Calculated properties

When the Al-F pair (Al on Cu's site and F on Cu's site) in Cu (space group Fm-3m) (108-site supercell, 1.80 Å apart, on lattice sites 2.53 Å apart, sharing 4 host neighbours) is calculated with DFT (r2SCAN) (remark: this method missed its lab check on indium's pairs in Cu and Ag), the binding energy E$_b$ (positive values indicate an attractive interaction) is 0.453 eV.

We ran DFT (r2SCAN) on gold impurity atoms dissolved in trigonal tantalum heminitride (space group P$\bar{3}$1m) (element-rich limits at μ$_i$ = μ$_i$(pure element) or where a vacancy formation energy reaches zero, other compounds neglected) (remark: not checked against measurements) and found that its Q$_{int}$ (equilibrium, Ta-rich, from the most stable site) is 5.43 eV and its Q$_{int}$ (equilibrium, N-rich, from the most stable site) is 6.97 eV.

When the reaction CH3CH(CH3)NH2* → CH3CH(CH3)NH* + H* on Ni/Si-terminated NiSi(111) is calculated with harmonic transition-state theory on r2SCAN+rVV10//rev-vdW-DF2 (remark: the same calculation in rev-vdW-DF2 missed its lab check on barriers), the lg(k$_{fwd}$/s⁻¹) at 200 °C is 5.8, the lg(k$_{fwd}$/s⁻¹) at 300 °C is 7.0, the lg(k$_{fwd}$/s⁻¹) at 400 °C is 7.9, the log10 k$_b$ (s⁻¹ per site, unit coverages) at 300 °C is 2.1 and the base-10 logarithm of the reactive sticking coefficient at 300 °C is 0.0.

When a top Ni atom (originally bonded to 5 Cl) carrying 2 CH3 (the surface has 2 Cl fewer) on NiCl2(10-14) (1.44 nm² cell) is calculated with r2SCAN+rVV10 (remark: includes a rearrangement of the surface), the q$_{Bader}$(Ni) is 0.66 e, the Σq_Bader over the ligands is -0.41 e, the Δz(Ni), outward positive is 0.17 Å, the shortest Ni–surface bond length is 2.29 Å and the number of remaining Ni–surface bonds is 2.

When tetragonal KNb$_4$O$_6$ (space group P4/mmm) (crystal structure from r2SCAN) is calculated with LAK + Boltzmann transport with a constant mean free path (remark: the same calculation in r2SCAN missed its lab check), the n$_H$(295 K) from the magnitude of the mean Hall coefficient is 3.99 ×10²² cm⁻³ and the Hall mobility μ$_H$ at 295 K per nanometer of mean free path is 0.734 cm²/Vs.

We ran rev-vdW-DF2 on the elementary step CH$_3$C(O)CC(CH$_3$)O* + * → CH$_3$C(O)CC(CH$_2$)O* + H* on Mo(110) and found that its length of the breaking C-H bond in the transition state is 1.45 Å, its magnitude of the imaginary frequency at the transition state in the rigid-slab approximation is 942 cm-1, its net adsorbate charge at the transition state from Bader analysis is -1.94 e and its ZPE difference between transition state and initial state is -0.14 eV.

When the reaction Si-O + NH3 → Si-NH2 + H-O of one molecule with one Si-O bond in amorphous-phase SiO$_2$ (at a typical Si–O–Si linkage of 126°, breaking bond 1.63 Å, target Si bonded to 4 O, leaving O to 2 Si) is calculated with PBE0-D3(BJ) on r2SCAN+rVV10 geometries (remark: barely checked against measurements; a learned potential made the glass; probably about 0.2 eV too low, to judge by coupled cluster on molecules), the energy of the transition state with respect to the separated reactants (free molecule and glass) is 1.73 eV.

When a surface Co atom (bonded to 9 Co, and to C and O of the adsorbate; level with the adsorbate-free surface's top heavy atom; one of 3 alike) beside intact adsorbed Mo(CO)6 on clean Co(0001) surface (1.19 nm⁻² coverage) is calculated with r2SCAN ΔSCF on r2SCAN+rVV10 geometries (remark: its lab check passed, but had no case like this; at best metastable, as a reacted form is lower; about the mean of a spin-split line), the XPS chemical shift of Co 2p3/2 from the substrate component is -0.04 eV, the Co 2p3/2 initial-state shift vs. the substrate line is -0.12 eV and the Co 2p3/2 core-level shift from the substrate line (final-state part only) is 0.08 eV.

When AlH(CH$_3$)F(ads) → Al(CH$_3$)F(ads) + H(ads) on IrAl(110) with mixed Al/Ir termination is calculated with r2SCAN+rVV10//rev-vdW-DF2 (remark: the same calculation in rev-vdW-DF2 missed its lab check; a bond is so stretched that an adsorbate may be little more than its pieces; no saddle was found on the path), the E$_a$ along the proposed path (from the adsorbed reactant) is 0.25 eV.

We ran transition-state theory on ωB97M-V//r2SCAN+rVV10 on the reaction O-H* + MoO2Br2 → O-MoO2Br* + HBr on non-crystalline TiO$_2$ with 4.1 surface OH groups per square nanometer (surface cell area 1.46 nm², p = 10 Pa) (remark: r2SCAN+rVV10 missed its lab check on sticking probabilities; a higher saddle may lie on the way; a lower path may exist; one patch of a glass that a learned potential made) and found that its Arrhenius E$_a$ of the reaction from the adsorbed state at 250 °C is 0.48 eV, its log k (base 10, k in s⁻¹) for the surface reaction from the adsorbed state at 250 °C is 8.6, its common logarithm of the rate coefficient for the reverse process (per second) at 250 °C is 9.8 and its base-10 logarithm of the reactive sticking coefficient, 250 °C is 0.0.

We ran PBEsol on rescaled r2SCAN geometries on bromine trapped by the titanium vacancy in orthorhombic titanium disilicide (space group Fddd) (Br coordinated by 4 Ti and 10 Si, one Si displaced from its lattice site onto the Ti sublattice) (remark: not checked against measurements) and found that its binding energy of interstitial bromine to the vacancy excluding ZPE (positive for attraction) is 2.93 eV and its trapping energy of interstitial bromine at the vacancy (positive if trapping is favourable, including r2SCAN zero-point energy) is 2.93 eV.

When the band of the antisymmetric N-H stretch of NH2 bonded to Si (4 modes per cell) at the reacting site before the step N-H* + HfCl4 → N-HfCl3* + HCl on Si(100)-(2×1), with one NH2 and one H on each dimer, and every NH2 on the same side of the row (1.2 nm² cell) is calculated with rev-vdW-DF2, the intensity-weighted average harmonic wavenumber is 3456 cm-1.

We ran LAK on r2SCAN geometries on an In atom (bonded to 6 O; to 5 O without the defect; 2.65 Å from the defect) at interstitial H (charge +1; as a hydroxyl; nearest metals In at 2.5 Å, In at 2.6 Å, In at 2.7 Å, In at 2.9 Å and In at 3.0 Å) in indium zinc oxide (amorphous, 5 In per 1 Zn) (remark: such values missed their lab check, which had only other elements; a learned potential made the glass) and found that its C_Q (e²qQ/h) of ¹¹⁵In is 170 MHz.

As measured, TaNi2 (I4/mmm) has a = 3.154, c = 7.905 Å (diffraction). When C11b TaNi$_2$ is calculated with DFT (r2SCAN) (remark: the lattice has imaginary phonons at 295 K in one or more functionals), the cell length a is 3.145 Å and the c-axis length is 7.827 Å.

When Zr on Cl's site in free-standing monolayer ZrNCl (β) is calculated with dielectric-dependent range-separated hybrid r2SCAN (remark: a shallow level, mostly set by the cell's size; depends on the cell's size; such values missed their lab check), the E(+/0) - E$_{VBM}$ is 3.07 eV, the E$_{CBM}$ - E(+/0) is 0.81 eV and the Fermi-level position of the +1/0 charge-state transition, with the vacuum level as zero is -4.90 eV.

We ran HISS on oxygen vacancy near the interface of germanium (001) with GeO$_2$ (4.9 Å into a-GeO$_2$ from interface 2, 2 Ge neighbors, E$_F$ = E$_{VBM}$(Ge), O$_2$ molecule reference) (remark: one site in one model; not checked against measurements) and found that its E$_f$ (q = 0) is 3.66 eV, its E$_f$ (q = -1) is 5.12 eV and its E$_f$ (q = -2) is 5.50 eV.